Simulation summary

Calculations on the (11-20) face of AlB2-type BaGa2 (8.7 Å film) with HSE06 yield a calculated band gap of 0.00 eV. With r2SCAN, we obtain for tetragonal Ag4AuSnSb2 (P-4m2) a calculated band gap of 0.00 eV. With HSE06, we obtain for orthorhombic Zn6Cd2SeTe7 (Pmm2) a calculated band gap of 1.54 eV. With HSE06, we obtain for the (100) face of orthorhombic Mg2HgZn2Te5 (Imm2) (8.9 Å film) a calculated band gap of 2.51 eV. With HSE06, we obtain for monoclinic OsRuP4 (P2/m) a calculated band gap of 1.18 eV. With HISS, we obtain for tetragonal Sc2Rh4ZnAgB (I4mm) a calculated band gap of 0.00 eV. With HISS, we obtain for cubic CaLaZnIn (F-43m) a calculated band gap of 0.00 eV. Calculations on the (110) face of monoclinic Cs5H4Br (C2/m) (13.0 Å film) with HSE06 yield a calculated band gap of 2.90 eV. With r2SCAN, we obtain for a (001)-oriented slab of SrMg2Ag (about 13 Å thick, with Zn for the outermost Mg) a calculated band gap of 0.00 eV. Calculations on the (11-20) surface of Sr2PdZn (R3m) (4.4 Å film) with r2SCAN yield a calculated band gap of 0.00 eV. When In0.5Al0.5N (alloy, wurtzite, P63mc) is measured, the optical gap is 2.56 eV (film, sputtered on sapphire, degenerate n-type 10^20-10^21 cm-3, Burstein-Moss shifted). With HSEsol, we obtain for the (010) face of orthorhombic ordered In0.5Al0.5N (Pna21) (6.6 Å film) a calculated band gap of 2.40 eV. When Cu2ZnSiS4 (Pmn21) is measured, the optical gap is 3.25 eV (orthorhombic wurtz-stannite, optical band edge). Calculations on wurtz-stannite copper zinc silicon sulfide with HSE06 yield a calculated band gap of 2.71 eV. With HSE06, we obtain for the (001) face of orthorhombic Gd2ZrO5 (Cmcm) (16.3 Å film) a calculated band gap of 3.91 eV. Calculations on trigonal Ti6Pb2O (P-3m1) with r2SCAN+rVV10 yield a calculated band gap of 0.00 eV. Calculations on cubic TaNbMoCr (F-43m) with HSE06 yield a calculated band gap of 0.00 eV. Calculations on tetragonal Hf2N2O (I4/mmm) with r2SCAN yield a calculated band gap of 2.34 eV. As measured, bulk CsNiI3 (P63/mmc) has an optical gap of 1.47 eV (powder, diffuse reflectance). Calculations on the (10-10) surface of CsNiI3 (P63/mmc) (13.7 Å film) with HSEsol (remark: not the ground state) yield a calculated band gap of 2.40 eV. With r2SCAN, we obtain for orthorhombic Pd5Au3 (Cmmm) a calculated band gap of 0.00 eV. With HSE06+D3, we obtain for a 2D form of triclinic AsNbO4 (P-1) (2 layers) a calculated band gap of 4.13 eV. Calculations on rhombohedral Cs3K2LiBi2 (R-3m) with rev-vdW-DF2 yield a calculated band gap of 0.46 eV. With HSE06@PBE, we obtain for the (10-10) face of hexagonal YAuO2 (P63/mmc) (6.1 Å film) a calculated band gap of 3.77 eV. With evGW@r2SCAN, we obtain for monoclinic ordered CdS0.75Se0.25 (Cm) a calculated band gap of 2.07 eV. With HSE06, we obtain for the (001) face of tetragonal HfTiGe (I4/mmm) (7.4 Å film) a calculated band gap of 0.00 eV. Calculations on monoclinic Na5HCl2F2 (C2/m) with HSE06 yield a calculated band gap of 5.12 eV.